First-principles data

Formula, Symmetry, Case, Functional, Remark, Average volume per atom [Å3/atom], experiment
lanthanum iridium palladium antimonide LaIrPdSb2, P4/nmm, -, r2SCAN, -, 22, -
Nb-W-Al compound NbW2Al, P4/mmm, -, r2SCAN+SOC, -, 16, -
yttrium gallium germanide YGaGe2, P4/mmm, -, PBEsol, -, 19, -
VMoMnGe, F-43m, -, PBEsol, not the ground state, 13, -
Ta-Ir compound TaIr2, Cmmm, -, r2SCAN, -, 15, -
Zn2SeS, P-4m2, superlattice with 1/1 periodicity, HSE06, -, 22, -
AuIn, Pnma, -, HSE06, -, 21, -
CuCNSe, P63mc, -, PBEsol, -, 19, -
hafnium titanium telluride HfTiTe4, C2/m, -, rev-vdW-DF2, -, 28, -
CoCeGeH, P4/nmm, -, SOGGA11, -, 15, volume = 15.78 Å³/atom (diffraction)
La-Ir-Zn compound La2Ir2Zn, Immm, -, r2SCAN, -, 22, -
chromium phosphide CrP, P63/mmc, -, PBEsol, -, 12, CrP (Pnma): volume = 12.47 Å³/atom (diffraction)